DFT results

| Compound | Space group | Case | lab value | Functional | Result |
|---|---|---|---|---|---|
| MoSSe | - | two-dimensional crystal | - | HSE03 | EA 3.90 eV |
| GaSb | #119 | - | - | r2SCAN meta-GGA | cell volume per atom 23.4 Å3/atom |
| LiBaLuTeO6 | #216 | - | - | HSE03 | theoretical energy gap 4.23 eV |
| RbPdNiF5 | #74 | - | - | r2SCAN meta-GGA | largest atomic spin magnetic moment 1.740 Bohr magnetons |
| AuCo2Sn | #187 | - | - | SevenNet-l3i5 (machine-learned potential) | incompressibility 130 GPa |
| α-Al2O3 | R-3c | -2.4% biaxial strain in the (0001) plane | unstrained Al2O3 (α (corundum), R-3c): density = 3.97 g/cm³ (298 K); unstrained Al2O3 (α, R-3c): a = 4.758, c = 12.991 Å | GGA-PBE | cell parameter a 4.693 Å; unit-cell edge length c 13.27 Å; calculated density 4.014 g/cm³; average distance from each atom to its closest neighbor 1.847 Å; shortest bond length from O to its first coordination sphere 1.847 Å; maximum distance from O to its first-shell neighbors 1.969 Å |
| CdHgZn2S4 | #8 | - | - | GGA-PBE | wavenumber of the lowest-lying optical phonon at the Brillouin zone centre (negative if imaginary) 30.86 cm^-1 |
| B4N3P | #8 | +1.5% equibiaxial strain in (001) | - | r2SCAN meta-GGA | average electron effective mass 0.44 m_0 |
| In2SeS | - | sheet | - | GGA-PBEsol | wavenumber of the lowest-lying optical phonon at the Brillouin zone centre (negative if imaginary) 41.41 cm^-1 |
| PtPb | #194 | +0.5% equibiaxial strain in (10-10) | unstrained PtPb (P63/mmc): volume = 21.49 Å³/atom (diffraction) | PET-MAD-S 1.6 (machine-learned potential) | cell volume per atom 22.6 Å3/atom |
| orthorhombic LaLuO3 | - | - | optical gap = 5.6 eV (at an unstated temperature, on a single crystal) | HSE06@PBE | theoretical energy gap 7.53 eV |
| MnNiP2S6 | #5 | -2.4% equibiaxial strain in (001) | - | vdW-DF-C09 | magnetization M 0.30 μB per atom |
| AlSb | F-43m | - | volume = 28.86 Å³/atom (diffraction) | GGA-PBEsol | cell volume per atom 29.3 Å3/atom |
| C40 MoSi2 | - | - | - | PET-OMAD-S (machine-learned potential) | wavenumber of the lowest-lying optical phonon at the Brillouin zone centre (negative if imaginary) 183.8 cm^-1 |
| InGa3Al2P6 | Cm | +1.6% biaxial strain in the (100) plane | - | GGA-PBE | average electron effective mass 0.13 m_0 |
| Ag2NiCr3O8 | #166 | - | - | PBE+U | cell parameter a 6.099 Å; unit-cell edge length c 15.34 Å |